Computed values

Calculations on SnZn<sub>2</sub>F<sub>6</sub> (P-62m, hexagonal) with r²SCAN yield an E<sub>form</sub> of -2.4 eV/atom.
With HSE, we obtain for Ba<sub>2</sub>CoCuN (P4/mmm, tetragonal) (remark: doubtful: it includes the strain energy of another functional's geometry) an E<sub>form</sub> of -0.1 eV/atom.
With SCAN+rVV10, we obtain for FeRhPt (P4/nmm, tetragonal) (remark: doubtful: it includes the strain energy of another functional's geometry) an E<sub>form</sub> of -0.2 eV/atom.
With rev-vdW-DF2, we obtain for CuAl<sub>2</sub>GeO<sub>6</sub> (P-3m1, trigonal) an E<sub>form</sub> of -2.1 eV/atom.
With GAM, we obtain for Ni7Cd (Fm-3m) (remark: doubtful: it includes the strain energy of another functional's geometry) an E<sub>form</sub> of 0.1 eV/atom.
Experimentally, YAg (Pm-3m) has a formation enthalpy of -53.6 kJ/mol. Calculations on YAg (Cmcm, orthorhombic) with AM05 (remark: doubtful: it includes the strain energy of another functional's geometry) yield an E<sub>form</sub> of -0.3 eV/atom.
With GGA-PBEsol, we obtain for SrCa<sub>3</sub>MgIn<sub>3</sub> (R-3m, rhombohedral) (ordered, space group R-3m, 50% unlike pairs) an E<sub>form</sub> of -0.4 eV/atom.
Calculations on RaSnCl6 (R-3) with revTPSS yield an E<sub>form</sub> of -1.6 eV/atom.
Calculations on Mg<sub>4</sub>Hf<sub>4</sub>Cu<sub>3</sub>AgZn<sub>4</sub> (P-43m, cubic) with PET-MAD-S 1.6 (machine-learned potential) yield an E<sub>form</sub> of -0.2 eV/atom.
Calculations on Mn<sub>2</sub>V<sub>2</sub>Cr<sub>3</sub>Ru (Pmmm, orthorhombic) with GGA-PBEsol (remark: doubtful) yield an E<sub>form</sub> of -0.1 eV/atom.
Calculations on Co<sub>5</sub>Mo<sub>3</sub> (P4/mmm, tetragonal) with GGA-PBEsol (remark: doubtful: it relaxed to a cell whose proportions differ from the given one's by over 8%) yield an E<sub>form</sub> of 0.1 eV/atom.
With HSE, we obtain for Y<sub>3</sub>RuZn<sub>3</sub>Ge<sub>2</sub> (P-62m, hexagonal) an E<sub>form</sub> of -0.7 eV/atom.
With r²SCAN, we obtain for Ca<sub>2</sub>SnTe<sub>3</sub> (P-3m1, trigonal) an E<sub>form</sub> of -1.3 eV/atom.
With r²SCAN, we obtain for Pb<sub>4</sub>PtS<sub>2</sub>Se<sub>3</sub> (R3m, rhombohedral) an E<sub>form</sub> of -0.5 eV/atom.
With GGA-PBEsol, we obtain for CaSrSc<sub>4</sub>O<sub>8</sub> (P-31m, trigonal) an E<sub>form</sub> of -3.2 eV/atom.
In the lab, Cu3Sn (Pmmn) shows a formation enthalpy of -32.8 kJ/mol (orthorhombic Cu3Ti type). With HSE, we obtain for epsilon-Cu3Sn (Pmmn) (remark: doubtful: it includes the strain energy of another functional's geometry) an E<sub>form</sub> of -0.1 eV/atom.